First-principles data

Within HSE06, Ti$_{2}$Si (titanium silicide) (P4/nmm) is found to have an elastic modulus C$_{33}$ of 317.4 GPa, an elastic modulus C$_{44}$ of 86.07 GPa and a VRH Poisson's ratio of 0.373. Within r2SCAN, δ-AuSn (P63/mmc) is found to have an elastic modulus C$_{33}$ of 152.6 GPa, an elastic modulus C$_{44}$ of 25.47 GPa, a VRH Poisson's ratio of 0.378, a longitudinal acoustic velocity (polycrystalline average) of 3.188 km s⁻¹, a polycrystalline transverse sound velocity of 1.413 km s⁻¹ and an elastic Debye temperature θ$_{D}$ of 166.9 K. Experimentally, it has a Poisson's ratio of 0.3 (hexagonal, resonance). Within rVV10, PdTeSe (P-3m1) (2 + 2 superlattice) is found to have an elastic modulus C$_{33}$ of 61.67 GPa, an elastic modulus C$_{44}$ of 12.56 GPa and a VRH Poisson's ratio of 0.353. the V-Mo compound VMo$_{2}$ (P-3m1) was studied in PBEsol, where its elastic modulus C$_{33}$ equals 380.5 GPa, its elastic modulus C$_{44}$ equals 129.2 GPa, its VRH Poisson's ratio equals 0.315, its longitudinal acoustic velocity (polycrystalline average) equals 6.582 km s⁻¹, its polycrystalline transverse sound velocity equals 3.421 km s⁻¹ and its elastic Debye temperature θ$_{D}$ equals 467.5 K. Ca$_{2}$Pb$_{2}$AsP (P4mm) was studied in r2SCAN, where its elastic modulus C$_{33}$ equals 70.89 GPa, its elastic modulus C$_{44}$ equals 19.66 GPa, its VRH Poisson's ratio equals 0.273, its longitudinal acoustic velocity (polycrystalline average) equals 3.551 km s⁻¹, its polycrystalline transverse sound velocity equals 1.986 km s⁻¹ and its elastic Debye temperature θ$_{D}$ equals 216.3 K. Within HSE06, NbMoWAl (P4/mmm) (1 + 1 superlattice) is found to have an elastic modulus C$_{33}$ of 237.4 GPa, an elastic modulus C$_{44}$ of 144.9 GPa, a VRH Poisson's ratio of 0.348, a longitudinal acoustic velocity (polycrystalline average) of 5.525 km s⁻¹, a polycrystalline transverse sound velocity of 2.670 km s⁻¹ and an elastic Debye temperature θ$_{D}$ of 355.4 K. Within PBEsol, CsAlBiH (cesium aluminum bismuth hydride) (P3m1) is found to have an elastic modulus C$_{33}$ of 29.64 GPa, an elastic modulus C$_{44}$ of 14.18 GPa, a VRH Poisson's ratio of 0.251, a longitudinal acoustic velocity (polycrystalline average) of 2.893 km s⁻¹, a polycrystalline transverse sound velocity of 1.669 km s⁻¹ and an elastic Debye temperature θ$_{D}$ of 178.8 K. Within PBEsol, SrGeN (P4/nmm) is found to have an elastic modulus C$_{33}$ of 246.3 GPa, an elastic modulus C$_{44}$ of 21.36 GPa, an ω$_{max}$(Γ) of the simulation cell of 717.4 1/cm, a VRH Poisson's ratio of 0.292, a longitudinal acoustic velocity (polycrystalline average) of 4.721 km s⁻¹ and a polycrystalline transverse sound velocity of 2.558 km s⁻¹. the Ir-Pt-Ni compound Ir$_{2}$PtNi (I-4m2) was studied in PBEsol, where its elastic modulus C$_{33}$ equals 504.5 GPa, its elastic modulus C$_{44}$ equals 186.3 GPa, its ω$_{max}$(Γ) of the simulation cell equals 225.7 1/cm, its VRH Poisson's ratio equals 0.294, its longitudinal acoustic velocity (polycrystalline average) equals 5.199 km s⁻¹ and its polycrystalline transverse sound velocity equals 2.806 km s⁻¹. Within PBEsol, Hf$_{2}$Ru$_{2}$SiGe (P-6m2) (1 + 1 superlattice) is found to have an elastic modulus C$_{33}$ of 289.0 GPa, an elastic modulus C$_{44}$ of 55.18 GPa, a VRH Poisson's ratio of 0.364, a longitudinal acoustic velocity (polycrystalline average) of 4.882 km s⁻¹, a polycrystalline transverse sound velocity of 2.258 km s⁻¹ and an elastic Debye temperature θ$_{D}$ of 300.8 K. BaMgPH (P3m1) was studied in PBEsol, where its elastic modulus C$_{33}$ equals 37.11 GPa, its elastic modulus C$_{44}$ equals 39.30 GPa, its VRH Poisson's ratio equals 0.221, its longitudinal acoustic velocity (polycrystalline average) equals 4.580 km s⁻¹, its polycrystalline transverse sound velocity equals 2.742 km s⁻¹ and its elastic Debye temperature θ$_{D}$ equals 331.0 K. Within PBEsol, SrPtSi$_{2}$Ge (I4mm) is found to have an elastic modulus C$_{33}$ of 172.9 GPa, an elastic modulus C$_{44}$ of 56.21 GPa, an ω$_{max}$(Γ) of the simulation cell of 334.4 1/cm, a VRH Poisson's ratio of 0.287, a longitudinal acoustic velocity (polycrystalline average) of 4.805 km s⁻¹ and a polycrystalline transverse sound velocity of 2.626 km s⁻¹. 1T-hafnium(IV) telluride was studied in LDA, where its elastic modulus C$_{33}$ equals 65.86 GPa, its elastic modulus C$_{44}$ equals 25.24 GPa and its VRH Poisson's ratio equals 0.210. the Mg-Ru-Ag compound Mg$_{2}$RuAg (P4/mmm) was studied in PBEsol, where its elastic modulus C$_{33}$ equals 138.1 GPa, its elastic modulus C$_{44}$ equals 75.01 GPa, its ω$_{max}$(Γ) of the simulation cell equals 317.9 1/cm, its VRH Poisson's ratio equals 0.278, its longitudinal acoustic velocity (polycrystalline average) equals 5.122 km s⁻¹ and its polycrystalline transverse sound velocity equals 2.840 km s⁻¹. NbSeSH (R3m) (1 + 1 superlattice) was studied in rVV10, where its elastic modulus C$_{33}$ equals 52.77 GPa, its elastic modulus C$_{44}$ equals 13.71 GPa, its ω$_{max}$(Γ) of the simulation cell equals 1258 1/cm and its VRH Poisson's ratio equals 0.250. Within PBEsol, the Y-Ir-Ga compound Y$_{2}$Ir$_{3}$Ga (R-3m) is found to have an elastic modulus C$_{33}$ of 288.5 GPa, an elastic modulus C$_{44}$ of 45.34 GPa, a VRH Poisson's ratio of 0.328, a longitudinal acoustic velocity (polycrystalline average) of 4.570 km s⁻¹, a polycrystalline transverse sound velocity of 2.310 km s⁻¹ and an elastic Debye temperature θ$_{D}$ of 297.0 K. MgAl$_{2}$Se$_{4}$ (magnesium aluminum selenide) (I-4) was studied in PBEsol, where its elastic modulus C$_{33}$ equals 49.62 GPa, its elastic modulus C$_{44}$ equals 29.64 GPa, its VRH Poisson's ratio equals 0.276, its longitudinal acoustic velocity (polycrystalline average) equals 4.036 km s⁻¹, its polycrystalline transverse sound velocity equals 2.244 km s⁻¹ and its elastic Debye temperature θ$_{D}$ equals 254.5 K. Within PBEsol, dizirconium silicide (P4/nmm) is found to have an elastic modulus C$_{33}$ of 294.1 GPa, an elastic modulus C$_{44}$ of 75.21 GPa, a VRH Poisson's ratio of 0.278, a longitudinal acoustic velocity (polycrystalline average) of 5.964 km s⁻¹, a polycrystalline transverse sound velocity of 3.305 km s⁻¹ and an elastic Debye temperature θ$_{D}$ of 410.6 K. Within r2SCAN, CaGeN (P4/nmm) is found to have an elastic modulus C$_{33}$ of 292.2 GPa, an elastic modulus C$_{44}$ of 52.06 GPa, a VRH Poisson's ratio of 0.238, a longitudinal acoustic velocity (polycrystalline average) of 6.106 km s⁻¹, a polycrystalline transverse sound velocity of 3.581 km s⁻¹ and an elastic Debye temperature θ$_{D}$ of 470.4 K. NbSeS (R3m) (1 + 1 superlattice) was studied in GFN1-xTB (tight binding) (remark: doubtful: it relaxed to a cell whose proportions differ from the given one's by over 8%), where its elastic modulus C$_{33}$ equals 215.9 GPa, its elastic modulus C$_{44}$ equals 17.65 GPa and its VRH Poisson's ratio equals 0.334. Within PBEsol, BaSi2 (P6/mmm) is found to have an elastic modulus C$_{33}$ of 98.85 GPa, an elastic modulus C$_{44}$ of 49.55 GPa, a VRH Poisson's ratio of 0.282, a longitudinal acoustic velocity (polycrystalline average) of 4.639 km s⁻¹, a polycrystalline transverse sound velocity of 2.557 km s⁻¹ and an elastic Debye temperature θ$_{D}$ of 292.8 K. As measured, BaSi2 (Pnma) has a longitudinal speed of sound of 4.1 km/s (measured sound velocity) and a Debye temperature of 260 K. Within r2SCAN, hexagonal niobium diboride is found to have an elastic modulus C$_{33}$ of 443.8 GPa, an elastic modulus C$_{44}$ of 224.6 GPa, a VRH Poisson's ratio of 0.212, a longitudinal acoustic velocity (polycrystalline average) of 9.175 km s⁻¹, a polycrystalline transverse sound velocity of 5.548 km s⁻¹ and an elastic Debye temperature θ$_{D}$ of 870.3 K. In experiments on it, the Debye temperature is 720 K (300 K). AlB2-type hafnium diboride was studied in LDA, where its elastic modulus C$_{33}$ equals 520.7 GPa, its elastic modulus C$_{44}$ equals 295.3 GPa, its VRH Poisson's ratio equals 0.138, its longitudinal acoustic velocity (polycrystalline average) equals 7.434 km s⁻¹, its polycrystalline transverse sound velocity equals 4.818 km s⁻¹ and its elastic Debye temperature θ$_{D}$ equals 742.8 K. Experimentally, it has a Poisson's ratio of 0.118 and a Debye temperature of 550 K.